DFT results

| formula | symmetry | system | method | remark | calculated energy gap [eV] | experimental value |
|---|---|---|---|---|---|---|
| TbVO4 | I41/amd | - | PBE0 | 4f levels left out | 5.36 | - |
| Gd$_{3}$Ga$_{5}$O$_{12}$ | No. 230 | - | r2SCANh | - | 5.01 | band gap = 5.7 eV (garnet, 298 K) |
| rocksalt RbF | - | on the r2SCAN structure | mTASK | - | 10.58 | band gap = 10.3 eV |
| Zn2PN3 | Cmc21 | - | rev-vdW-DF2 | - | 2.61 | band gap = 3.8 eV (powder, 295 K, diffuse reflectance) |
| Co$_{2}$SiO$_{4}$ | No. 62 | - | r2SCAN0 | - | 5.57 | - |
| cubic ScF$_{3}$ | - | - | B3LYP | - | 8.80 | - |
| KInS2 | C2/c | - | LAK | - | 2.82 | - |
| La$_{3}$Te$_{4}$ | No. 220 | on the r2SCAN+rVV10 structure | hybrid DFT (HSE06) | - | 0.00 | - |